Simulation summary

compound; space group; case; method; remark; result; measured
Cs₄Ge(P₂Se₆)₂; Pca2₁; -; rev-vdW-DF2; -; V/N 31.6 Å³/atom; volume 32.01 Å³/atom (293 K, diffraction)
Bi₂MnTe₄; R3̄m; -; HSE06; -; V/N 33.2 Å³/atom; volume 31.69 Å³/atom (diffraction)
KFeO2; Pbca; -; r²SCAN+rVV10; -; theoretical electronic band gap 2.74 eV; -
ZnB12O14(OH)10; P21/c; -; MS2; -; "unit cell dimension a 11.610 Å; unit-cell edge length b 8.595 Å; length of lattice vector c 8.673 Å; β 102.24 °"; -
MgFe₂O₄; Imma; -; PBE; in the model cell's axes, which needn't be the real crystal's; "elastic modulus C11 248 GPa; elastic modulus C12 94.1 GPa; elastic modulus C13 108 GPa; elastic modulus C33 228 GPa; elastic modulus C44 87.3 GPa; elastic modulus C66 53.1 GPa"; -
NaB₃O₅; P2₁/c; -; PBEsol; -; V/N 11.2 Å³/atom; volume 11.12 Å³/atom (diffraction)
La5Ge3; P63/mcm; -; r²SCAN+D3; -; E_form -0.82 eV atom⁻¹; -
MnTiO₃-I; -; -; PBEsol; -; frequency of the highest optical mode at Γ with LO–TO splitting 653 cm⁻¹; -
AlVTe₂O₈; P2₁/c; -; HSE06+D3; -; V/N 12.5 Å³/atom; volume 13.05 Å³/atom (298 K, diffraction)
CsCl-type LaAg; -; -; vdW-DF3-opt2; -; E_form -0.27 eV atom⁻¹; -
GdPdBi; F-43m; -; PBE0; -; V/N 25.3 Å³/atom; -
w-AlN; -; -; r²SCANh; of the electrons alone, at long wavelengths; "index of refraction (n) 2.02; linear birefringence 0.0443"; refractive index 2.15 (at 413.3 nm)
RbCuZrSe3; Cmcm; -; vdW-DF3-opt2; -; "unit cell dimension a 3.887 Å; unit-cell edge length b 15.009 Å; length of lattice vector c 10.164 Å"; a = 3.895 Å (single crystal, 293 K, single-crystal X-ray diffraction, on the paper's own axes)
K₃SmAs₂S₈; C2/c; cell and ions relaxed in r2SCAN+rVV10; DD-r²SCANH; 4f levels left out; theoretical electronic band gap 3.64 eV; band gap 2.2 eV (UV/vis/NIR spectroscopy)
NbFeSb; F-43m; -; HSE06; -; E_form -0.03 eV atom⁻¹; -
skutterudite IrAs₃; -; -; SCAN; -; E_form -0.53 eV atom⁻¹; -